First-principles data

Compound; Space group; Case; Theory; Remark; Result; lab value
ZrTe2; P-3m1; sheet, 4 layers; PBE+D3(BJ); -; cleavage energy Ecl 0.63 J m⁻²; -
(100) LaFeSi surface; P4/nmm, no. 129; film 8.1 angstroms in thickness; r²SCAN; doubtful; electron work function 3.16 eV; LaFeSi (P4/nmm): work function = 3.2 eV (powder)